Calculations on Al2CrF9 (space group P-3m1) with r2SCAN+U yield a linear pressure coefficient of E<sub>g</sub> of 25.5 meV/GPa, a theoretical dE_g/d ln V of -3.35 eV, a theoretical rate of change of the minimum vertical gap with the natural logarithm of volume of -3.35 eV, a fractional change in magnetic moment per fractional change in volume of 0.05 and a modulus of hydrostatic compression of 132 GPa. Calculations on 18H-carborundum with r²SCAN yield a linear pressure coefficient of E<sub>g</sub> of 0.4 meV/GPa, a theoretical dE_g/d ln V of -0.09 eV, a theoretical rate of change of the minimum vertical gap with the natural logarithm of volume of -0.35 eV and a modulus of hydrostatic compression of 228 GPa. Experimentally, SiC (3C, F-43m) has a pressure slope of the gap of -4 meV/GPa (indirect gap, initial slope at zero pressure, corrected for TO(X) phonon shift, optical absorption). Experimentally, SiC (β (3C), F-43m) has a bulk modulus of 225 GPa (298 K, from elastic constants). Calculations on NaAlAsO<sub>4</sub>F (space group C2/c) with r²SCAN yield a linear pressure coefficient of E<sub>g</sub> of 60.2 meV/GPa, a theoretical dE_g/d ln V of -6.17 eV, a theoretical rate of change of the minimum vertical gap with the natural logarithm of volume of -6.17 eV and a modulus of hydrostatic compression of 102 GPa. Calculations on γ-selenium(IV) oxide with r2SCAN+rVV10 yield a linear pressure coefficient of E<sub>g</sub> of -0.1 meV/GPa, a theoretical dE_g/d ln V of 0.00 eV, a theoretical rate of change of the minimum vertical gap with the natural logarithm of volume of 1.13 eV and a modulus of hydrostatic compression of 27.1 GPa. With r²SCAN, we obtain for Au<sub>2</sub>SrS<sub>4</sub> (space group I4<sub>1</sub>/a) a linear pressure coefficient of E<sub>g</sub> of 22.4 meV/GPa, a theoretical dE_g/d ln V of -1.21 eV, a theoretical rate of change of the minimum vertical gap with the natural logarithm of volume of -2.48 eV and a modulus of hydrostatic compression of 54.0 GPa. Calculations on V<sub>2</sub>CrO<sub>6</sub> (space group Pc) with r2SCAN+U yield a linear pressure coefficient of E<sub>g</sub> of -20.0 meV/GPa, a theoretical dE_g/d ln V of 3.40 eV, a theoretical rate of change of the minimum vertical gap with the natural logarithm of volume of 3.08 eV, a fractional change in magnetic moment per fractional change in volume of 0.12 and a modulus of hydrostatic compression of 170 GPa. Calculations on Ru<sub>2</sub>SrBaO<sub>8</sub> (space group R-3) with r²SCAN yield a linear pressure coefficient of E<sub>g</sub> of -6.6 meV/GPa, a theoretical dE_g/d ln V of 0.29 eV, a theoretical rate of change of the minimum vertical gap with the natural logarithm of volume of 0.29 eV, a fractional change in magnetic moment per fractional change in volume of 0.04 and a modulus of hydrostatic compression of 43.7 GPa. Calculations on ferrous orthotitanate (space group C2/c) with r2SCAN+U yield a linear pressure coefficient of E<sub>g</sub> of -8.9 meV/GPa, a theoretical dE_g/d ln V of 1.42 eV, a theoretical rate of change of the minimum vertical gap with the natural logarithm of volume of 1.16 eV, a fractional change in magnetic moment per fractional change in volume of 0.08 and a modulus of hydrostatic compression of 159 GPa. Measurements on Fe2TiO4 (spinel, Fd-3m) find a bulk modulus of 121 GPa. With r2SCAN+U, we obtain for FeGaF5 (space group Immm, orthorhombic) a linear pressure coefficient of E<sub>g</sub> of 22.3 meV/GPa, a theoretical dE_g/d ln V of -2.29 eV, a theoretical rate of change of the minimum vertical gap with the natural logarithm of volume of -2.29 eV, a fractional change in magnetic moment per fractional change in volume of 0.01 and a modulus of hydrostatic compression of 103 GPa. With r2SCAN+rVV10, we obtain for C<sub>18</sub>H<sub>14</sub>N<sub>4</sub>O<sub>6</sub>Zn (space group P-1) a linear pressure coefficient of E<sub>g</sub> of -25.5 meV/GPa, a theoretical dE_g/d ln V of 0.42 eV, a theoretical rate of change of the minimum vertical gap with the natural logarithm of volume of 0.65 eV and a modulus of hydrostatic compression of 16.4 GPa. Calculations on YBO2Se (space group Cmc21) with r²SCAN yield a linear pressure coefficient of E<sub>g</sub> of -41.3 meV/GPa, a theoretical dE_g/d ln V of 2.18 eV, a theoretical rate of change of the minimum vertical gap with the natural logarithm of volume of -0.20 eV and a modulus of hydrostatic compression of 52.9 GPa. With r²SCAN, we obtain for SrMnN2 (space group Cmce) a linear pressure coefficient of E<sub>g</sub> of 1.3 meV/GPa, a theoretical dE_g/d ln V of -0.13 eV, a theoretical rate of change of the minimum vertical gap with the natural logarithm of volume of -0.11 eV, a fractional change in magnetic moment per fractional change in volume of 0.83 and a modulus of hydrostatic compression of 95.8 GPa. With r2SCAN+rVV10, we obtain for Mg<sub>2</sub>SiSe<sub>4</sub> (space group I-42m) a linear pressure coefficient of E<sub>g</sub> of -14.8 meV/GPa, a theoretical dE_g/d ln V of 0.49 eV and a modulus of hydrostatic compression of 33.4 GPa. Calculations on LaCoN3 (space group C2/m) with r²SCAN yield a linear pressure coefficient of E<sub>g</sub> of -6.5 meV/GPa, a theoretical dE_g/d ln V of 0.52 eV, a theoretical rate of change of the minimum vertical gap with the natural logarithm of volume of 0.70 eV and a modulus of hydrostatic compression of 79.9 GPa. With r2SCAN+U, we obtain for Ba2V3F10 (space group C2/m) a linear pressure coefficient of E<sub>g</sub> of 56.6 meV/GPa, a theoretical dE_g/d ln V of -4.01 eV, a theoretical rate of change of the minimum vertical gap with the natural logarithm of volume of -4.02 eV, a fractional change in magnetic moment per fractional change in volume of 0.08 and a modulus of hydrostatic compression of 70.7 GPa. With r2SCAN+rVV10, we obtain for AlAgTeS (space group Cc) a linear pressure coefficient of E<sub>g</sub> of 62.8 meV/GPa, a theoretical dE_g/d ln V of -3.68 eV, a theoretical rate of change of the minimum vertical gap with the natural logarithm of volume of -3.68 eV and a modulus of hydrostatic compression of 58.7 GPa. Calculations on CoLa<sub>2</sub>CaO<sub>6</sub> (space group P-1) with r2SCAN+U yield a linear pressure coefficient of E<sub>g</sub> of -10.0 meV/GPa, a theoretical dE_g/d ln V of 1.40 eV, a theoretical rate of change of the minimum vertical gap with the natural logarithm of volume of 1.48 eV, a fractional change in magnetic moment per fractional change in volume of 1.48 and a modulus of hydrostatic compression of 140 GPa. With r2SCAN+rVV10, we obtain for C<sub>6</sub>H<sub>3</sub>Li<sub>2</sub>N<sub>3</sub>O<sub>7</sub> (space group P2<sub>1</sub>) a linear pressure coefficient of E<sub>g</sub> of -6.9 meV/GPa, a theoretical dE_g/d ln V of 0.14 eV and a modulus of hydrostatic compression of 19.7 GPa. Calculations on Mo<sub>2</sub>YF<sub>11</sub> (space group Ibam) with r2SCAN+U yield a linear pressure coefficient of E<sub>g</sub> of 10.9 meV/GPa, a theoretical dE_g/d ln V of -1.10 eV, a theoretical rate of change of the minimum vertical gap with the natural logarithm of volume of -1.18 eV, a fractional change in magnetic moment per fractional change in volume of 0.10 and a modulus of hydrostatic compression of 101 GPa. With r2SCAN+rVV10, we obtain for cubic cesium tin(IV) bromide a linear pressure coefficient of E<sub>g</sub> of -145 meV/GPa, a theoretical dE_g/d ln V of 2.20 eV, a theoretical rate of change of the minimum vertical gap with the natural logarithm of volume of 2.20 eV and a modulus of hydrostatic compression of 15.2 GPa. Measurements on it find a bulk modulus of 11 GPa (powder, synchrotron X-ray diffraction to 20 GPa). Calculations on C14H6BiClN2O4 (space group P-1) with r2SCAN+rVV10 yield a linear pressure coefficient of E<sub>g</sub> of -49.2 meV/GPa, a theoretical dE_g/d ln V of 0.73 eV, a theoretical rate of change of the minimum vertical gap with the natural logarithm of volume of 0.73 eV and a modulus of hydrostatic compression of 14.9 GPa. Calculations on Al<sub>3</sub>LaBr<sub>12</sub> (space group P3<sub>1</sub>21) with r2SCAN+rVV10 yield a linear pressure coefficient of E<sub>g</sub> of 184 meV/GPa, a theoretical dE_g/d ln V of -1.73 eV, a theoretical rate of change of the minimum vertical gap with the natural logarithm of volume of -1.74 eV and a modulus of hydrostatic compression of 9.4 GPa. Calculations on MoGdSr<sub>2</sub>O<sub>6</sub> (space group P2<sub>1</sub>/c) with r2SCAN+U yield a linear pressure coefficient of E<sub>g</sub> of -7.8 meV/GPa, a theoretical dE_g/d ln V of 1.10 eV, a theoretical rate of change of the minimum vertical gap with the natural logarithm of volume of 0.81 eV, a fractional change in magnetic moment per fractional change in volume of 0.09 and a modulus of hydrostatic compression of 142 GPa. With r2SCAN+rVV10, we obtain for C<sub>6</sub>H<sub>9</sub>ClN<sub>2</sub>O<sub>6</sub>S (space group P2<sub>1</sub>) a linear pressure coefficient of E<sub>g</sub> of -114 meV/GPa, a theoretical dE_g/d ln V of 2.44 eV, a theoretical rate of change of the minimum vertical gap with the natural logarithm of volume of 1.28 eV and a modulus of hydrostatic compression of 21.4 GPa. Calculations on AuLaOS (space group Cmme) with r²SCAN yield a linear pressure coefficient of E<sub>g</sub> of -16.2 meV/GPa, a theoretical dE_g/d ln V of 1.33 eV, a theoretical rate of change of the minimum vertical gap with the natural logarithm of volume of 0.93 eV and a modulus of hydrostatic compression of 82.1 GPa. Calculations on KSb<sub>2</sub>O<sub>8</sub>P (space group C2/c) with r²SCAN yield a linear pressure coefficient of E<sub>g</sub> of 86.5 meV/GPa, a theoretical dE_g/d ln V of -6.95 eV, a theoretical rate of change of the minimum vertical gap with the natural logarithm of volume of -7.51 eV and a modulus of hydrostatic compression of 80.3 GPa. Calculations on FeOF<sub>3</sub> (space group P-1) with r2SCAN+U+rVV10 yield a linear pressure coefficient of E<sub>g</sub> of 47.3 meV/GPa, a theoretical dE_g/d ln V of -0.47 eV, a theoretical rate of change of the minimum vertical gap with the natural logarithm of volume of -0.50 eV, a fractional change in magnetic moment per fractional change in volume of 0.01 and a modulus of hydrostatic compression of 9.9 GPa. With r²SCAN, we obtain for Er2SiO5 (space group P21/c) (remark: 4f levels left out) a linear pressure coefficient of E<sub>g</sub> of 28.0 meV/GPa, a theoretical dE_g/d ln V of -3.91 eV, a theoretical rate of change of the minimum vertical gap with the natural logarithm of volume of -3.27 eV and a modulus of hydrostatic compression of 139 GPa. Calculations on Y2MgTe4 (space group Fd-3m) with r2SCAN+rVV10 yield a linear pressure coefficient of E<sub>g</sub> of -39.3 meV/GPa, a theoretical dE_g/d ln V of 1.76 eV, a theoretical rate of change of the minimum vertical gap with the natural logarithm of volume of 1.76 eV and a modulus of hydrostatic compression of 44.8 GPa. With r2SCAN+rVV10, we obtain for boron monoselenide (space group P-3m1) a linear pressure coefficient of E<sub>g</sub> of -197 meV/GPa, a theoretical dE_g/d ln V of 5.44 eV and a modulus of hydrostatic compression of 27.6 GPa. With r²SCAN, we obtain for AgCu2SiF8 (space group P-1, triclinic) a linear pressure coefficient of E<sub>g</sub> of 5.8 meV/GPa, a theoretical dE_g/d ln V of -0.25 eV, a theoretical rate of change of the minimum vertical gap with the natural logarithm of volume of -0.27 eV, a fractional change in magnetic moment per fractional change in volume of -0.04 and a modulus of hydrostatic compression of 43.7 GPa. Calculations on SnGeO<sub>3</sub> (space group P2<sub>1</sub>/c) with r2SCAN+rVV10 yield a linear pressure coefficient of E<sub>g</sub> of -149 meV/GPa, a theoretical dE_g/d ln V of 1.87 eV, a theoretical rate of change of the minimum vertical gap with the natural logarithm of volume of 1.98 eV and a modulus of hydrostatic compression of 12.6 GPa.